Simulation summary

Q: What does r2SCAN give for Ti4CoNiAl5 (space group Pm, no. 6) (under biaxial strain of -1% in the (010) plane)?
A: The volume per atom is 15.1 Å³/atom.

Q: What does r2SCAN give for Ag4La3SbO4S4 (space group I4mm, no. 107)?
A: The volume per atom is 18.3 Å³/atom.

Q: What does BEEF-vdW give for Mg3InSn4 (space group Pmmm)?
A: The volume per atom is 25.6 Å³/atom.

Q: What does WC give for RbBaHgBi (space group F-43m, no. 216)?
A: The volume per atom is 37.2 Å³/atom.

Task: estimate the PBEsol result for InAl4BAs6 (space group Cm, no. 8).
Answer: volume per atom 22.1 Å³/atom

Task: estimate the r2SCAN result for CoNi2InSb (space group P-6m2, no. 187) (under uniaxial strain of +1.5% in the [1-100] direction).
Answer: volume per atom 15.4 Å³/atom

Q: What does WC give for LiH2OCl (space group Pmma)?
A: The volume per atom is 11.1 Å³/atom.
When LiH2OCl (Cmcm) is measured, the volume is 11.26 Å³/atom (173 K, diffraction).

Task: estimate the PET-OMAD-S (machine-learned potential) result for HfZrAl4 (space group F-43m, no. 216).
Answer: volume per atom 17.1 Å³/atom

Task: estimate the HSE06 result for Sc5Ag4Al (space group P4/mmm) (-0.75% biaxial strain in the (100) plane).
Answer: volume per atom 20.0 Å³/atom

Q: What does PET-MAD-S 1.6 (machine-learned potential) give for Mg3YTe4 (space group Cmmm, no. 65) (under biaxial strain of +2% in the (001) plane)?
A: The volume per atom is 28.4 Å³/atom.

Q: What does HSE06 give for CdMgZn3O5 (space group P1, no. 1)?
A: The volume per atom is 12.8 Å³/atom.

Task: estimate the PBEsol result for CdGa3 (space group Cmmm, no. 65).
Answer: volume per atom 18.7 Å³/atom

Q: What does HSE06 give for Mo6Co7 (space group R-3m, no. 166)?
A: The volume per atom is 13.1 Å³/atom.
Experimentally, it has a volume of 12.90 Å³/atom (diffraction).

Q: What does PET-MAD-S 1.6 (machine-learned potential) give for LaHfP2 (space group R-3m, no. 166)?
A: The volume per atom is 22.0 Å³/atom.

Task: estimate the PBEsol result for Cd2Hg4S5Se (space group P3m1, no. 156).
Answer: volume per atom 25.9 Å³/atom

Q: What does MACE-MPA-0 (machine-learned potential) give for Sr2MgGa2As4 (space group C2/m, no. 12)?
A: The volume per atom is 24.3 Å³/atom.

Task: estimate the r2SCAN result for Mg2Hf2Pt4SbAs3 (space group C2) (-0.8% biaxial strain in the (001) plane).
Answer: volume per atom 19.4 Å³/atom

Q: What does PET-OMat-S (machine-learned potential) give for Mn2SeTe (space group Pmmn, no. 59) (under biaxial strain of +1% in the (001) plane) (remark: not the ground state)?
A: The volume per atom is 22.1 Å³/atom.

Task: estimate the r2SCAN result for Ga2AlB2N5 (space group Imm2, no. 44).
Answer: volume per atom 8.8 Å³/atom

Task: estimate the PET-OMat-S (machine-learned potential) result for ZrNbGaC (space group P-6m2, no. 187) (P-6m2-ordered, unlike-pair fraction 0%).
Answer: volume per atom 15.9 Å³/atom

Task: estimate the Stillinger-Weber (force field) result for Zn8S5Se2Te (space group P3m1, no. 156).
Answer: volume per atom 21.9 Å³/atom

Task: estimate the PBEsol result for Ti2Mn2Ir2GaSi (space group C222) (spins 120° spiral).
Answer: volume per atom 12.9 Å³/atom

Task: estimate the rev-vdW-DF2 result for GeSnC (space group P-3m1).
Answer: volume per atom 18.7 Å³/atom

Task: estimate the PET-MAD-S 1.6 (machine-learned potential) result for In3BN4 (space group Imm2, no. 44).
Answer: volume per atom 13.3 Å³/atom